rock salt scandium monoselenide | DFT (r2SCAN) | density of states within about 0.4 eV of the Fermi energy 0.556 states/eV per atom
PtBi2 (platinum dibismuthide) [Pa-3], on the lattice of PtSb2 | DFT (LDA) | density of states within about 0.4 eV of the Fermi energy 0.268 states/eV per atom
ordered Mo0.75W0.25 [Fm-3m] | DFT-PBE | density of states within about 0.4 eV of the Fermi energy 0.585 states/eV per atom
In3W [Fm-3m] | PW91 | density of states within about 0.4 eV of the Fermi energy 1.105 states/eV per atom
body-centered cubic rubidium | DFT-PBEsol | density of states within about 0.4 eV of the Fermi energy 0.899 states/eV per atom | Hill shear modulus 0.82 GPa | isotropic Young's modulus in the Voigt–Reuss–Hill (VRH) scheme 2.24 GPa | single-crystal elastic constant C11 3.24 GPa | single-crystal elastic constant C12 2.82 GPa | single-crystal elastic constant C44 1.83 GPa; vs observed: shear modulus 0.91 GPa (bcc), Young's modulus 2.35 GPa (bcc, 298 K), C11 3 GPa (bcc, 298 K), C12 2.44 GPa (bcc), C44 1.71 GPa (cubic, single crystal, 170 K)
CoNiAl2 [P4/mmm] | DFT-PBE | density of states within about 0.4 eV of the Fermi energy 0.578 states/eV per atom | spin polarization around the Fermi energy 0.71 % | highest spin moment of any atom 0.233 μB
Lu2ZrB6 [R-3m] | PW91 | density of states within about 0.4 eV of the Fermi energy 0.247 states/eV per atom
SnWO4 (tin tungstate) [I41md] | DFT-PBEsol (remark: doubtful) | density of states within about 0.4 eV of the Fermi energy 0.433 states/eV per atom
TiNb3H8 [Pm-3m] | DFT-PBE | density of states within about 0.4 eV of the Fermi energy 0.336 states/eV per atom
A15 Mo3Ge | DFT (LDA) | density of states within about 0.4 eV of the Fermi energy 0.497 states/eV per atom
rock-salt TaC [Fm-3m] | DFT-PBEsol | density of states within about 0.4 eV of the Fermi energy 0.311 states/eV per atom | intraband plasma frequency ω_p (isotropic average) 8.287 eV | direction-averaged ρλ 6.963 10⁻¹⁶ Ω m²; vs observed: plasma energy 7.9 eV (fit to optical phase data)
Mg3Al5 [Amm2] | DFT (r2SCAN) | density of states within about 0.4 eV of the Fermi energy 0.379 states/eV per atom
L12 AlCu3 | DFT (LDA) | density of states within about 0.4 eV of the Fermi energy 0.292 states/eV per atom | alloy formation energy referenced to the Fm-3m phases of copper and aluminum -197.6 meV atom⁻¹
Mo (molybdenum) [Im-3m] | LAK | density of states within about 0.4 eV of the Fermi energy 0.582 states/eV per atom
AlB2-type ZrB2 [P6/mmm] | DFT-PBEsol | density of states within about 0.4 eV of the Fermi energy 0.093 states/eV per atom | Hill shear modulus 240.8 GPa | isotropic Young's modulus in the Voigt–Reuss–Hill (VRH) scheme 547.0 GPa | single-crystal elastic constant C11 584.7 GPa | single-crystal elastic constant C12 58.40 GPa | single-crystal elastic constant C13 129.9 GPa; vs observed: shear modulus 225 GPa (298 K, common value for TiB2, ZrB2 and HfB2), Young's modulus 500 GPa (298 K, common value for TiB2, ZrB2 and HfB2), C11 567.8 GPa (single crystal, 300 K), C12 56.9 GPa (single crystal, 300 K), C13 120.5 GPa (single crystal, 300 K)
Sr3La [Pm-3m] | DFT (LDA) | density of states within about 0.4 eV of the Fermi energy 1.798 states/eV per atom
Ru3OsAl4 [Im-3m] | DFT-PBEsol | density of states within about 0.4 eV of the Fermi energy 0.727 states/eV per atom | Hill shear modulus 118.5 GPa | isotropic Young's modulus in the Voigt–Reuss–Hill (VRH) scheme 303.2 GPa | highest phonon frequency at q = 0 for the cell used in the calculation 369.3 1/cm | excess enthalpy over a mechanical mixture of Pm-3m OsAl and Pm-3m RuAl 1.950 meV atom⁻¹ | VRH Poisson's ratio 0.279
rock salt titanium nitride [Fm-3m] | DFT (LDA) | density of states within about 0.4 eV of the Fermi energy 0.384 states/eV per atom
TaMo [P4/nmm], 2 + 2 superlattice | revPBE | density of states within about 0.4 eV of the Fermi energy 0.622 states/eV per atom
bcc vanadium | DFT (LDA) | density of states within about 0.4 eV of the Fermi energy 1.596 states/eV per atom
fcc silver | PW91 | density of states within about 0.4 eV of the Fermi energy 0.300 states/eV per atom
TaNbN2 [P-6m2], 2 + 2 superlattice | revPBE | density of states within about 0.4 eV of the Fermi energy 0.093 states/eV per atom
CsCl-type RuSi [Pm-3m] | DFT-PBEsol | density of states within about 0.4 eV of the Fermi energy 0.149 states/eV per atom | Hill shear modulus 118.1 GPa | isotropic Young's modulus in the Voigt–Reuss–Hill (VRH) scheme 310.1 GPa | single-crystal elastic constant C11 535.7 GPa | single-crystal elastic constant C12 146.4 GPa | single-crystal elastic constant C44 83.54 GPa
L12 PdPt3 | DFT-PBEsol (remark: doubtful) | density of states within about 0.4 eV of the Fermi energy 1.497 states/eV per atom